DFT results

Within HSE, tetragonal WAu₂S₄ [I-42m] (constrained to the Ag₂WS₄ lattice) is found to have a calculated bandgap of 1.47 eV. Within RS-DDH, HfSe2Br2 [C2/m] is found to have a calculated bandgap of 2.24 eV. Within HSE, Cd3ZnO4 [P-43m] is found to have a calculated bandgap of 1.22 eV. As measured, Cd3ZnO4 (alloy, Fm-3m) has an optical gap of 2.8 eV. monoclinic Sn₂Pd₂La [C2/m] was studied in HSEsol, where its calculated bandgap equals 0.00 eV.